calcium strontium zirconium oxide (CaSrZr2O6) in P4/mmm (at 3 GPa) was studied in BLYP, where its calculated minimum direct band gap equals 3.649 eV. Within GW (G0W0 from PBE), MgGeN2 in R3m is found to have a calculated minimum direct band gap of 1.597 eV. Measurements on MgGeN2 (Pna21) find a band gap of 4.28 eV (film, optical transmittance). magnesium zinc telluride (MgZn2Te3) in P3m1 was studied in HSE06@PBE, where its calculated minimum direct band gap equals 2.256 eV. Within HSE06@PBE, diantimony trioxide (Sb2O3) in Fd-3m (+1% biaxial strain in the (001) plane) is found to have a calculated minimum direct band gap of 4.226 eV. When unstrained Sb2O3 (orthorhombic, Pccn) is measured, the optical gap is 3.3 eV. Ge2Sb2S2Te3 in Cm was studied in LDA, where its calculated minimum direct band gap equals 0.287 eV. Within HSE06, La4N2S3 in Pnnm is found to have a calculated minimum direct band gap of 2.544 eV. Within HSE06@PBE, tin zinc oxide (SnZnO2) in P4mm is found to have a calculated minimum direct band gap of 2.585 eV. ZnTe in F-43m was studied in PBE0@PBE, where its calculated minimum direct band gap equals 2.907 eV. In experiments on ZnTe (F-43m), the band gap is 2.28 eV (zincblende, 300 K). Within HSE06, scandium aluminum carbide (ScAl3C3) in P63/mmc is found to have a calculated minimum direct band gap of 2.350 eV. Within vdW-DF, CuAu-ordered Ga0.5Al0.5N is found to have a calculated minimum direct band gap of 2.693 eV. Ge8SSe3Te4 in Pm (+0.8% uniaxial strain along [010]) was studied in HSE06@PBE, where its calculated minimum direct band gap equals 0.724 eV. Bi4Te3SSe2 in Pm (-2% uniaxial strain along [001]) was studied in r2SCAN+rVV10, where its calculated minimum direct band gap equals 0.784 eV. A sheet of BiSbSTe2 was studied in HSE06@PBE, where its calculated minimum direct band gap equals 1.528 eV. Within HSE06, K3RbSeTe4 in Imm2 (-1% biaxial strain in the (001) plane) is found to have a calculated minimum direct band gap of 1.176 eV. A sheet of molybdenum(IV) selenide (MoSe2) (+1% uniaxial strain along a shortest lattice vector) was studied in rev-vdW-DF2, where its calculated minimum direct band gap equals 1.432 eV. scandium aluminum bismuth oxide (Sc2AlBiO6) in R3 (+2% biaxial strain in the (0001) plane) was studied in PBE, where its calculated minimum direct band gap equals 2.558 eV. Within LAK, barium calcium titanium oxide (BaCaTi2O6) in P4/mmm (+0.8% uniaxial strain along [110]) is found to have a calculated minimum direct band gap of 2.618 eV. Within HSE06@PBE, K2S2O4ClF in Pm (-3% uniaxial strain along [100]) is found to have a calculated minimum direct band gap of 2.607 eV. lithium iron nitride (LiFeN) in P63mc (+1.5% uniaxial strain along [0001]) was studied in HSE06, where its calculated minimum direct band gap equals 1.516 eV. Within r2SCAN, LaYAl2O6 in I-42m (-1.6% uniaxial strain along [100]) is found to have a calculated minimum direct band gap of 4.106 eV. SnHfS4 in P-3m1 was studied in AM05, where its calculated minimum direct band gap equals 1.558 eV. Within HSE06, Al7InN4P4 in Cm is found to have a calculated minimum direct band gap of 1.133 eV. Within PBEsol0, cubic indium digermanate (+0.5% biaxial strain in the (110) plane) is found to have a calculated minimum direct band gap of 3.699 eV. In the lab, unstrained In2Ge2O7 (C2/m) shows a band gap of 4.43 eV. zinc germanium dinitride (ZnGeN2) in R3m (+2.25% shear strain between [11-20] and [1-100]) was studied in PBE0 (remark: doubtful: the step to a band edge, which was taken from another method's bands, may not hold here), where its calculated minimum direct band gap equals 0.901 eV. In the lab, unstrained ZnGeN2 (Pna21) shows a band gap of 3.3 eV (approximate value).